Computed values

PBEsol gives RuTa₂ in I4/mmm, #139 a calculated energy gap of 0.00 eV.

rVV10 predicts that SnO in Pca2₁, #29 (under 4 GPa) has a calculated energy gap of 1.43 eV. Measurements on SnO (P4/nmm) at ambient pressure find a band gap of 0.7 eV.

r²SCAN predicts that Cu₃CaSi in I4mm, #107 (same cell size and shape as CaPt₃Si) has a calculated energy gap of 0.00 eV.

optB88-vdW predicts that Pb3W2N6 in I4/mmm has a calculated energy gap of 0.00 eV.

HSE06 predicts that hexagonal CdTe (+1.5% (112̄0) biaxial strain) has a calculated energy gap of 1.40 eV. Experiment gives CdTe (P63mc) a band gap of 1.47 eV (film, UV-Vis absorption).

r2SCAN50 predicts that Ga2Al2BAs5 in R3m has a calculated energy gap of 3.08 eV.

PBEsol gives NiMn₃Lu₂Si₄ in C222, #21 a calculated energy gap of 0.00 eV.

PBE0 predicts that ordered In₀.₂₅Ga₀.₂₅Al₀.₅N in C2/m, #12 (under 12 GPa) has a calculated energy gap of 4.59 eV.